Simulation summary

Within r²SCAN, LiSrYS3 (space group C2/m) is found to have a V/N of 23 Å^3/atom.
Ta2NbRu (space group Fm-3m, No. 225) was studied in r²SCAN, where its G equals 94 GPa and its Young's modulus (Y) equals 249 GPa.
Na2Ti3O7(100) (space group P21/m, No. 11) was studied in band alignment in G0W0 (on r²SCAN's bands), where its G₀W₀ ionization energy (IE) of the lowest-energy facet equals 6.41 eV and its E_vac − E_CBM (G_0W_0) equals 1.10 eV.
LiPdSi (space group P63/mmc, No. 194) was studied in r²SCAN, where its E_form equals -0.5 eV atom⁻¹.
B2 CoAl (space group Pm-3m) was studied in r²SCAN, where its RMS Fermi velocity vF,rms equals 6.75 10⁵ m/s, its plasma frequency ωp along a equals 4.28 eV, its plasma frequency for light polarized along b equals 4.28 eV and its ωp,c equals 4.28 eV.
Within r²SCAN, the (110) surface of NiMn2N2 (space group I4/mmm) is found to have an adsorption energy of intact H2O (r²SCAN) of -0.56 eV.
Within r²SCAN+rVV10, Bi2MnTe4 (space group R-3m, No. 166) is found to have a largest local moment of 4.47 μ_B, a magnetization of 0.00 T and an energy gain of the FM state over the most stable alternative spin configuration of -2 meV per magnetic atom. Measurements on it find an ordered moment of 4.04 μB (for Mn, 10 K, neutron powder diffraction).
Within r²SCAN, columbite-type ZrTi2O6 is found to have an incompressibility of 200 GPa.